Calculated properties

| Crystal | Space group | System | Theory | Result | experiment |
|---|---|---|---|---|---|
| lead sulfide | P213 | - | a learned potential, harmonic, on a structure that the potential relaxed and DFT didn't | lowest Γ-point optical phonon frequency from a machine-learned potential (negative if imaginary) 7 cm⁻¹; ω_max(Γ) (MLIP, no LO-TO splitting) 264 cm⁻¹ | PbS (Fm-3m): highest zone-centre phonon = 65.04 cm⁻¹ (300 K, zone-centre TO phonon) |
| PtMgGe | Pnma | element: Ge | a learned potential, harmonic, on a structure that the potential relaxed and DFT didn't | lowest Γ-point optical phonon frequency from a machine-learned potential (negative if imaginary) 30 cm⁻¹; ω_max(Γ) (MLIP, no LO-TO splitting) 268 cm⁻¹; lowest phonon frequency at cell-doubling wavevectors from a machine-learning potential (negative if imaginary) 11 cm⁻¹; wavenumber of the largest imaginary mode from a machine-learned force field (written as negative, 0 if absent) -19 cm⁻¹; highest phonon wavenumber calculated with a machine-learning force field 293 cm⁻¹ | - |
| Mo2Ti2Zr | I4/mmm | - | a learned potential, harmonic, on a structure that the potential relaxed and DFT didn't | lowest Γ-point optical phonon frequency from a machine-learned potential (negative if imaginary) 86 cm⁻¹; ω_max(Γ) (MLIP, no LO-TO splitting) 259 cm⁻¹; lowest phonon frequency at cell-doubling wavevectors from a machine-learning potential (negative if imaginary) 35 cm⁻¹; wavenumber of the largest imaginary mode from a machine-learned force field (written as negative, 0 if absent) 0 cm⁻¹; highest phonon wavenumber calculated with a machine-learning force field 266 cm⁻¹; ⟨ω_ph⟩ (ML potential) 155 cm⁻¹ | - |
| ThWN3 | Pm-3m | - | PET-MAD, harmonic, on a structure that the potential relaxed and DFT didn't | lowest Γ-point optical phonon frequency from a machine-learned potential (negative if imaginary) -65 cm⁻¹; ω_max(Γ) (MLIP, no LO-TO splitting) 754 cm⁻¹; lowest phonon frequency at cell-doubling wavevectors from a machine-learning potential (negative if imaginary) -278 cm⁻¹; wavenumber of the largest imaginary mode from a machine-learned force field (written as negative, 0 if absent) -278 cm⁻¹; highest phonon wavenumber calculated with a machine-learning force field 982 cm⁻¹ | - |
| BaCs2AsH | P4mm | element: Ba | PET-MAD, harmonic (on a structure that the potential relaxed and DFT didn't) | lowest Γ-point optical phonon frequency from a machine-learned potential (negative if imaginary) 21 cm⁻¹; ω_max(Γ) (MLIP, no LO-TO splitting) 921 cm⁻¹; lowest phonon frequency at cell-doubling wavevectors from a machine-learning potential (negative if imaginary) -42 cm⁻¹; wavenumber of the largest imaginary mode from a machine-learned force field (written as negative, 0 if absent) -42 cm⁻¹; highest phonon wavenumber calculated with a machine-learning force field 961 cm⁻¹ | - |
| Be2IrGdH2 | R-3m | element: H | a learned potential, harmonic, on a structure that the potential relaxed and DFT didn't | lowest Γ-point optical phonon frequency from a machine-learned potential (negative if imaginary) 104 cm⁻¹; ω_max(Γ) (MLIP, no LO-TO splitting) 1645 cm⁻¹; lowest phonon frequency at cell-doubling wavevectors from a machine-learning potential (negative if imaginary) 70 cm⁻¹; wavenumber of the largest imaginary mode from a machine-learned force field (written as negative, 0 if absent) 0 cm⁻¹; highest phonon wavenumber calculated with a machine-learning force field 1645 cm⁻¹; ⟨ω_ph⟩ (ML potential) 536 cm⁻¹ | - |
| LiCaSb | P4/nmm | - | a learned potential, harmonic, on a structure that the potential relaxed and DFT didn't | lowest Γ-point optical phonon frequency from a machine-learned potential (negative if imaginary) 81 cm⁻¹; ω_max(Γ) (MLIP, no LO-TO splitting) 374 cm⁻¹; lowest phonon frequency at cell-doubling wavevectors from a machine-learning potential (negative if imaginary) 51 cm⁻¹; wavenumber of the largest imaginary mode from a machine-learned force field (written as negative, 0 if absent) 0 cm⁻¹; highest phonon wavenumber calculated with a machine-learning force field 380 cm⁻¹; ⟨ω_ph⟩ (ML potential) 192 cm⁻¹ | - |
| MgCa3SiO6 | R-3c | element: Ca | a learned potential, harmonic, on a structure that the potential relaxed and DFT didn't | lowest Γ-point optical phonon frequency from a machine-learned potential (negative if imaginary) 190 cm⁻¹; ω_max(Γ) (MLIP, no LO-TO splitting) 718 cm⁻¹; lowest phonon frequency at cell-doubling wavevectors from a machine-learning potential (negative if imaginary) 121 cm⁻¹; wavenumber of the largest imaginary mode from a machine-learned force field (written as negative, 0 if absent) 0 cm⁻¹; highest phonon wavenumber calculated with a machine-learning force field 790 cm⁻¹; ⟨ω_ph⟩ (ML potential) 393 cm⁻¹ | - |
| Sn3In5 | Cmcm | - | a learned potential, harmonic, on a structure that the potential relaxed and DFT didn't | lowest Γ-point optical phonon frequency from a machine-learned potential (negative if imaginary) 11 cm⁻¹; ω_max(Γ) (MLIP, no LO-TO splitting) 189 cm⁻¹; lowest phonon frequency at cell-doubling wavevectors from a machine-learning potential (negative if imaginary) -1 cm⁻¹; highest phonon wavenumber calculated with a machine-learning force field 190 cm⁻¹ | - |
| Hf2V3Os | R-3m | - | PET-MAD, harmonic (on a structure that the potential relaxed and DFT didn't) | lowest Γ-point optical phonon frequency from a machine-learned potential (negative if imaginary) 124 cm⁻¹; ω_max(Γ) (MLIP, no LO-TO splitting) 290 cm⁻¹; lowest phonon frequency at cell-doubling wavevectors from a machine-learning potential (negative if imaginary) 68 cm⁻¹; wavenumber of the largest imaginary mode from a machine-learned force field (written as negative, 0 if absent) 0 cm⁻¹; highest phonon wavenumber calculated with a machine-learning force field 290 cm⁻¹; ⟨ω_ph⟩ (ML potential) 158 cm⁻¹ | - |
| RhAgRb2I6 | Fm-3m | element: Rb | PET-MAD, harmonic (on a structure that the potential relaxed and DFT didn't) | lowest Γ-point optical phonon frequency from a machine-learned potential (negative if imaginary) -36 cm⁻¹; ω_max(Γ) (MLIP, no LO-TO splitting) 184 cm⁻¹; lowest phonon frequency at cell-doubling wavevectors from a machine-learning potential (negative if imaginary) -36 cm⁻¹; wavenumber of the largest imaginary mode from a machine-learned force field (written as negative, 0 if absent) -36 cm⁻¹; highest phonon wavenumber calculated with a machine-learning force field 187 cm⁻¹; octahedral rotation mode frequency from a machine-learning interatomic potential (negative values denote imaginary modes) -36 cm⁻¹ | - |
| CsWO4H | P21/c | - | a learned potential, harmonic, on a structure that the potential relaxed and DFT didn't | lowest Γ-point optical phonon frequency from a machine-learned potential (negative if imaginary) 43 cm⁻¹; ω_max(Γ) (MLIP, no LO-TO splitting) 3641 cm⁻¹; lowest phonon frequency at cell-doubling wavevectors from a machine-learning potential (negative if imaginary) 23 cm⁻¹; wavenumber of the largest imaginary mode from a machine-learned force field (written as negative, 0 if absent) 0 cm⁻¹; highest phonon wavenumber calculated with a machine-learning force field 3642 cm⁻¹; ⟨ω_ph⟩ (ML potential) 535 cm⁻¹ | - |
| InAcY | P63/mmc | - | PET-OMat, harmonic, on a structure that the potential relaxed and DFT didn't | lowest Γ-point optical phonon frequency from a machine-learned potential (negative if imaginary) 45 cm⁻¹; ω_max(Γ) (MLIP, no LO-TO splitting) 137 cm⁻¹; lowest phonon frequency at cell-doubling wavevectors from a machine-learning potential (negative if imaginary) -34 cm⁻¹; wavenumber of the largest imaginary mode from a machine-learned force field (written as negative, 0 if absent) -34 cm⁻¹; highest phonon wavenumber calculated with a machine-learning force field 140 cm⁻¹ | - |
| MgNbGe | Pnma | element: Ge | a learned potential, harmonic, on a structure that the potential relaxed and DFT didn't | lowest Γ-point optical phonon frequency from a machine-learned potential (negative if imaginary) 99 cm⁻¹; ω_max(Γ) (MLIP, no LO-TO splitting) 362 cm⁻¹; lowest phonon frequency at cell-doubling wavevectors from a machine-learning potential (negative if imaginary) 56 cm⁻¹; wavenumber of the largest imaginary mode from a machine-learned force field (written as negative, 0 if absent) 0 cm⁻¹; highest phonon wavenumber calculated with a machine-learning force field 362 cm⁻¹; ⟨ω_ph⟩ (ML potential) 207 cm⁻¹ | - |
| PdSr2C3 | P-3m1 | - | a learned potential, harmonic, on a structure that the potential relaxed and DFT didn't | lowest Γ-point optical phonon frequency from a machine-learned potential (negative if imaginary) 28 cm⁻¹; ω_max(Γ) (MLIP, no LO-TO splitting) 1434 cm⁻¹; lowest phonon frequency at cell-doubling wavevectors from a machine-learning potential (negative if imaginary) 13 cm⁻¹; wavenumber of the largest imaginary mode from a machine-learned force field (written as negative, 0 if absent) 0 cm⁻¹; highest phonon wavenumber calculated with a machine-learning force field 1481 cm⁻¹; ⟨ω_ph⟩ (ML potential) 482 cm⁻¹ | - |
| SnRuHf | P-62m | element: Sn | a learned potential, harmonic, on a structure that the potential relaxed and DFT didn't | lowest Γ-point optical phonon frequency from a machine-learned potential (negative if imaginary) 84 cm⁻¹; ω_max(Γ) (MLIP, no LO-TO splitting) 229 cm⁻¹; lowest phonon frequency at cell-doubling wavevectors from a machine-learning potential (negative if imaginary) 56 cm⁻¹; wavenumber of the largest imaginary mode from a machine-learned force field (written as negative, 0 if absent) 0 cm⁻¹; highest phonon wavenumber calculated with a machine-learning force field 239 cm⁻¹; ⟨ω_ph⟩ (ML potential) 145 cm⁻¹ | - |
| Pt3PdLi4H4 | P4/mmm | element: H | a learned potential, harmonic, on a structure that the potential relaxed and DFT didn't | lowest Γ-point optical phonon frequency from a machine-learned potential (negative if imaginary) 77 cm⁻¹; ω_max(Γ) (MLIP, no LO-TO splitting) 1481 cm⁻¹; lowest phonon frequency at cell-doubling wavevectors from a machine-learning potential (negative if imaginary) 48 cm⁻¹; wavenumber of the largest imaginary mode from a machine-learned force field (written as negative, 0 if absent) 0 cm⁻¹; highest phonon wavenumber calculated with a machine-learning force field 1707 cm⁻¹; ⟨ω_ph⟩ (ML potential) 506 cm⁻¹ | - |
| TiAl3-type TlPd3 | I4/mmm | - | a learned potential, harmonic, on a structure that the potential relaxed and DFT didn't | lowest Γ-point optical phonon frequency from a machine-learned potential (negative if imaginary) 122 cm⁻¹; ω_max(Γ) (MLIP, no LO-TO splitting) 200 cm⁻¹; lowest phonon frequency at cell-doubling wavevectors from a machine-learning potential (negative if imaginary) 56 cm⁻¹; wavenumber of the largest imaginary mode from a machine-learned force field (written as negative, 0 if absent) 0 cm⁻¹; highest phonon wavenumber calculated with a machine-learning force field 203 cm⁻¹; ⟨ω_ph⟩ (ML potential) 126 cm⁻¹ | - |
| nitryl hexafluorobromate | R-3 | - | a learned potential, harmonic, on a structure that the potential relaxed and DFT didn't | lowest Γ-point optical phonon frequency from a machine-learned potential (negative if imaginary) 50 cm⁻¹; ω_max(Γ) (MLIP, no LO-TO splitting) 2441 cm⁻¹; lowest phonon frequency at cell-doubling wavevectors from a machine-learning potential (negative if imaginary) -34 cm⁻¹; wavenumber of the largest imaginary mode from a machine-learned force field (written as negative, 0 if absent) -34 cm⁻¹; highest phonon wavenumber calculated with a machine-learning force field 2456 cm⁻¹ | - |
| CuHf | Pm-3m | - | a learned potential, harmonic, on a structure that the potential relaxed and DFT didn't | lowest Γ-point optical phonon frequency from a machine-learned potential (negative if imaginary) 154 cm⁻¹; ω_max(Γ) (MLIP, no LO-TO splitting) 154 cm⁻¹; lowest phonon frequency at cell-doubling wavevectors from a machine-learning potential (negative if imaginary) -25 cm⁻¹; wavenumber of the largest imaginary mode from a machine-learned force field (written as negative, 0 if absent) -25 cm⁻¹; highest phonon wavenumber calculated with a machine-learning force field 162 cm⁻¹ | - |
| KBSe2 | C2/c | element: K | a learned potential, harmonic, on a structure that the potential relaxed and DFT didn't | lowest Γ-point optical phonon frequency from a machine-learned potential (negative if imaginary) 35 cm⁻¹; ω_max(Γ) (MLIP, no LO-TO splitting) 691 cm⁻¹; lowest phonon frequency at cell-doubling wavevectors from a machine-learning potential (negative if imaginary) 19 cm⁻¹; highest phonon wavenumber calculated with a machine-learning force field 692 cm⁻¹; ⟨ω_ph⟩ (ML potential) 250 cm⁻¹; upper-to-lower edge frequency ratio of the lowest phonon band gap (machine-learning potential, 1 if no gap) 1.1 | - |
| hafnium trihydride | Pm-3n | - | a learned potential, harmonic, on a structure that the potential relaxed and DFT didn't | lowest Γ-point optical phonon frequency from a machine-learned potential (negative if imaginary) 149 cm⁻¹; ω_max(Γ) (MLIP, no LO-TO splitting) 1456 cm⁻¹; lowest phonon frequency at cell-doubling wavevectors from a machine-learning potential (negative if imaginary) -53 cm⁻¹; wavenumber of the largest imaginary mode from a machine-learned force field (written as negative, 0 if absent) -53 cm⁻¹; highest phonon wavenumber calculated with a machine-learning force field 1456 cm⁻¹ | - |
| HgOH2Cl2 | P21 | - | a learned potential, harmonic, on a structure that the potential relaxed and DFT didn't | lowest Γ-point optical phonon frequency from a machine-learned potential (negative if imaginary) 28 cm⁻¹; ω_max(Γ) (MLIP, no LO-TO splitting) 3760 cm⁻¹; lowest phonon frequency at cell-doubling wavevectors from a machine-learning potential (negative if imaginary) 11 cm⁻¹; wavenumber of the largest imaginary mode from a machine-learned force field (written as negative, 0 if absent) 0 cm⁻¹; highest phonon wavenumber calculated with a machine-learning force field 3764 cm⁻¹; ⟨ω_ph⟩ (ML potential) 689 cm⁻¹ | - |
| Au2Lu | I4/mmm | - | a learned potential, harmonic, on a structure that the potential relaxed and DFT didn't | lowest Γ-point optical phonon frequency from a machine-learned potential (negative if imaginary) 90 cm⁻¹; ω_max(Γ) (MLIP, no LO-TO splitting) 139 cm⁻¹; lowest phonon frequency at cell-doubling wavevectors from a machine-learning potential (negative if imaginary) 38 cm⁻¹; wavenumber of the largest imaginary mode from a machine-learned force field (written as negative, 0 if absent) 0 cm⁻¹; highest phonon wavenumber calculated with a machine-learning force field 154 cm⁻¹; ⟨ω_ph⟩ (ML potential) 95 cm⁻¹ | - |